Calculated properties

Task: estimate the DFT-PBEsol result for Ni7Al2Ge2 (#187) ((0001)-plane biaxial strain: -2.25%).
Answer: volume 12 Å³ per atom

Q: What does optB86b-vdW give for B2 CsBr?
A: The volume is 39 Å³ per atom.

Task: estimate the DFT-PBEsol result for CsCNSe (Pnma).
Answer: formation energy -0.3 eV per atom

Q: What does AM05 give for chalcopyrite MgSiP2 (#122) (ε_[001] = +1.6%, uniaxial)?
A: The calculated band gap is 1.3 eV.
Experimentally, unstrained MgSiP2 (chalcopyrite, I-42d) has a band gap of 2.34 eV (UV-vis-NIR transmittance).